Simulation summary

Ge4SF6 in R3 by LDA -> average electron effective mass 0.81 m_e
tetragonal InAl2N3 in No. 119, -0.5% biaxial strain in the (001) plane by revPBE0 -> computed bandgap energy 3.7 eV
delafossite PtCoO2, at 5 GPa by rSCAN -> density of states within about 0.2 eV of the Fermi energy 0.126 states/eV per atom
MgO in P42/mnm by PBEsol -> frequency of the lowest Γ-point optical mode (negative values denote imaginary frequencies) 103.2 cm⁻¹, average lattice thermal conductivity at 300 K 69.37 W/(m·K), 300 K lattice thermal conductivity (LTC) transverse to the c axis 62.40 W/(m·K), c-axis lattice thermal conductivity at 300 K 83.31 W/(m·K), isotopically pure lattice thermal conductivity κ_pure at 300 K, averaged over x, y and z 74.92 W/(m·K) [experiment: MgO (Fm-3m): thermal conductivity = 42 W/(m K) (ceramic, 293 K, commercial material), thermal conductivity = 34.3 W/(m K) (ceramic, 293 K, 3-7% porosity), thermal conductivity = 38 W/(m K) (polycrystal, 311 K, spectroscopically pure)]
tetragonal tribarium silicate in No. 140 by PBEsol -> atomic volume 16 Å³ per atom [experiment: volume = 16.62 Å³/atom (diffraction)]
orthorhombic AuCuS in No. 63 by MACE-MPA-0 (machine-learned potential) -> bulk modulus 53 GPa
monoclinic RbSnH in No. 11 by HSE12 -> computed bandgap energy 1.1 eV
ZnSnF6 in R-3 by SCAN (remark: doubtful: it includes the strain energy of another functional's geometry) -> enthalpy of formation -2.7 eV per atom
B2 CoFe in No. 221 by TM -> enthalpy of formation -0.1 eV per atom
NbV2C2 in R-3m by r2SCAN -> enthalpy of formation -0.6 eV per atom
orthorhombic WMo2CoRu in No. 42 by PBEsol -> density of states within about 0.4 eV of the Fermi energy 1.049 states/eV per atom, frequency of the highest optical mode at Γ in the computed cell 247.4 cm⁻¹
AgCuZnGeTe4 in I-4, +0.75% biaxial strain in the (001) plane by r2SCAN -> frequency of the lowest Γ-point optical mode (negative values denote imaginary frequencies) 42.20 cm⁻¹
AuCd-type MoPt, -2.4% biaxial strain in the (010) plane by r2SCAN -> maximum first-shell Pt–neighbour separation r_max 2.799 Å, strain component in the direction normal to (010) 1.941 %
tetragonal VIr5 in No. 123 by MACE-MPA-0 (machine-learned potential) -> bulk modulus 358 GPa
orthorhombic TaTi2MoCo2 in No. 42 by r2SCAN -> density of states within about 0.2 eV of the Fermi energy 1.014 states/eV per atom, direction-averaged ω_p 2.576 eV, direction-averaged ρλ 16.97 10⁻¹⁶ Ω m²
tetragonal LaRu2GeP in No. 107, +1% biaxial strain in the (001) plane by HSE06 -> density of states within about 0.2 eV of the Fermi energy 0.323 states/eV per atom, total energy per atom referenced to zero strain 3.496 meV/atom, mean in-plane stress σ_∥ (positive = tensile) 3.237 GPa